Computed values

AlO6ScY2 (P4/mmm, No. 123) was studied in PBE, where its calculated bandgap energy equals 2.40 eV.

AlN (Fm-3m, No. 225) (-1% (001) biaxial strain) was studied in PBEsol+D3(BJ), where its calculated bandgap energy equals 4.66 eV. Experiment gives unstrained AlN (2H, P63mc) a band gap of 6.2 eV (300 K).

Within PBEsol, Ag5CdPb2 (Pmm2, No. 25) is found to have a calculated bandgap energy of 0.00 eV.

Within PBE, MoPI (P-6m2) is found to have a calculated bandgap energy of 0.00 eV.

Pb4S3Se (Imm2, No. 44) was studied in PBE0@PBE, where its calculated bandgap energy equals 2.00 eV.

Within RPBE, an ultrathin sheet of HfSe2SnTe2 is found to have a calculated bandgap energy of 0.00 eV.

Within GW (G₀W₀@PBE), BaAlGeH (P3m1) is found to have a calculated bandgap energy of 1.01 eV.

Within GLLB-SC, CdP2 (I4122, No. 98) (under +3% shear between [110] and [001]) is found to have a calculated bandgap energy of 1.12 eV. In experiments on unstrained CdP2 (P43212), the band gap is 2.02 eV (single crystal, 293 K).

Within HSE06@PBE, CdMgS4Zn2 (Amm2, No. 38) is found to have a calculated bandgap energy of 2.92 eV.

AlGaPSb (R3m, No. 160) (+1% (0001) biaxial strain) was studied in r²SCAN, where its calculated bandgap energy equals 0.68 eV.

Within HSE06@PBE, CdO4SnZn (Imma, No. 74) (uniaxial [100] strain of -3%) is found to have a calculated bandgap energy of 2.08 eV.

Within GW (G₀W₀@PBEsol), β-BiI is found to have a calculated bandgap energy of 1.32 eV. Measurements on it find a band gap of 0.14 eV (ARPES on cleaved).